| compound | space group | system | method | result | measured |
|---|---|---|---|---|---|
| trigonal Cs3Sb2Br9 | P-3m1 | +1% uniaxial strain along [1-100] | DFT (PBE) | theoretical electronic band gap 2.0 eV | unstrained Cs3Sb2Br9 (trigonal, P-3m1): optical gap = 2.3 eV |
| body-centered cubic Ag | - | - | SevenNet-0 (machine-learned potential) | C11 82.34 GPa; C12 92.71 GPa; C44 36.13 GPa | - |
| WSSe | P-6m2 | - | DFT (PBE) | theoretical electronic band gap 0.8 eV | WSSe (P3m1): optical gap = 1.84 eV (film, 1 layer, photoluminescence band centre) |
| GaAlSb2 | P3m1 | -1% biaxial strain in the (11-20) plane | r2SCAN+rVV10 | theoretical lowest direct band-gap energy E_dir 0.451 eV | - |